We ran GAM on Ag16Al15Sn (R3m) (remark: doubtful) and found that its density of states within about 0.4 eV of the Fermi energy is 0.274 states/eV per atom.

When a neutral O interstitial in W2TiMoTe8 (P-6m2) (36-atom cell, from the pure elements) is calculated with DFT-HSE06 (remark: doubtful: it includes the strain energy of another functional's geometry), the formation energy E_f is -0.7 eV.

When a (010)-oriented surface of Mg3ZnO4 (Cm) (6.6 Å film) is calculated with DFT (LDA) (remark: doubtful: it includes the strain energy of another functional's geometry), the γ_surf is 1.5 J m-2.

When a (110)-oriented surface of Zr4PtCu (P4/mmm) (4.6 Å film) is calculated with DFT-PBEsol, the work function φ is 3.9 eV.

We ran DFT-HSE06 on the (100) surface of TaCo4Ga3 (I4/mmm) (8.2 Å film) and found that its magnetization M is 0.6 Bohr magnetons per atom.

We ran r²SCAN+rVV10 on V3AlC2 (P63/mmc) and found that its density of states within about 0.4 eV of the Fermi energy is 0.472 states/eV per atom.

We ran DFT-HSE06 on Ge_C in CdC2O4 (cadmium oxalate) (P21/c) (1 in 8) and found that its ΔE_sub is 0.9 eV.

When CoPt (P-3m1) is calculated with MACE-MPA-0 (machine-learned potential), the lowest ω_opt(Γ) (< 0 if imaginary) is 38.75 1/cm.

When Co_Ti in a sheet of TiZrTaSe6 (1 in 4) is calculated with DFT-PBEsol, the work function φ is 5.1 eV.

We ran DFT-r2SCAN on the (001) surface of RhSn4 (I41/acd) (17.4 Å film) and found that its work function φ is 4.4 eV.

We ran DSH on Te_Br in Rb2CuAuCl2Br4 (I4/mmm) (1 in 12) and found that its theoretical HOMO-LUMO energy gap ΔEHL is 0.169 eV, its total magnetic moment per cell is 1 μB and its max. atomic spin moment ms is 0.673 μB.

When Ga_Si in HP3-silicon disulfide (1 in 8) is calculated with LAK (remark: doubtful: the moment doesn't fit the electron count, so bands are partly filled on this k-mesh), the total magnetic moment per cell is 0.830 μB and the max. atomic spin moment ms is 0.076 μB.

We ran DFT-PBEsol on O_N (next to 2 In and 4 Sc) in YSc2In3N6 (Pmmm) (1 in 12) and found that its ΔE_sub is -2.6 eV.

We ran PBEsol+DMFT on a (11-20)-oriented surface of NaCrSe2 (R3m) (5.6 Å film) and found that its largest persistent d-electron local moment in the paramagnet is 3.377 μB and its largest instantaneous d-electron local moment is 3.603 μB.

When the (11-20) surface of Sc3GeS2 (P-3m1) (7.4 Å film) is calculated with r²SCAN+SOC, the work function φ is 3.7 eV.

When Ga substituting for Al (next to 4 Co and 4 Ni) in CoNi3Al2 (P4mm) (1 in 8) is calculated with DFT-r2SCAN, the density of states within about 0.4 eV of the Fermi energy is 0.612 states/eV per atom, the spin polarisation in the vicinity of the Fermi level is -15.70 % and the max. atomic spin moment ms is 1.654 μB.

When a sheet of Nb3TeCl7 (P-3m1) (1 layer) is calculated with rVV10 (remark: doubtful), the ionization energy is 5.6 eV.

We ran MACE-MPA-0 (machine-learned potential) on Ni4Au2Cu3 (C2/m) and found that its average volume per atom is 13 Å³/atom.

When Ti_Ge[0] (site 2 of 2) in HfTiGe2O8 (Cm) (36-atom cell, from the pure elements) is calculated with DFT-PBEsol, the formation energy E_f is -4.4 eV.

We ran DFT-HSE06 on BaAl2Se2Te2 (Cccm) and found that its average volume per atom is 33 Å³/atom.

We ran DFT-r2SCAN on FeGe (iron germanide) (Pm-3m) and found that its average volume per atom is 12 Å³/atom. Measurements on FeGe (P213) find a volume of 12.89 Å³/atom (diffraction).

When a (0001)-oriented surface of Au (gold) (R-3m) (14.3 Å film) is calculated with DFT-HSE06, the theoretical energy gap is 0.0 eV. Measurements on bulk Au (phase not stated) find a band gap of 0 eV (a metal, no gap).

We ran DFT-HSE06 on a (101)-oriented surface of Ca4Ga2N (I41/amd) (9.3 Å film) and found that its theoretical energy gap is 0.0 eV.

When a sheet of CdCl2 (cadmium chloride) (R-3m) (5 layers) is calculated with DFT (LDA), the average electron effective mass is 0.35 m₀.